First-principles data

Formula & Symmetry & experimental value & Method & Remark & Calculated band gap [eV] \\
\hline
Sr$_{3}$Sc$_{2}$Cu$_{2}$O$_{5}$Se$_{2}$ & I4/mmm & band gap = 2.9 eV & hybrid DFT (HSE06) & - & 2.78 \\
Rh$_{3}$CuAl$_{2}$ & P4/mmm & - & vdW-DF3-opt1 & - & 0.00 \\
AuInTe$_{2}$ & I-42d & - & r2SCAN+SOC & doubtful: so small a gap may close between the k-points & 0.02 \\
HfTa$_{2}$MoO$_{6}$ & R3 & - & DFT (r2SCAN) & - & 0.00 \\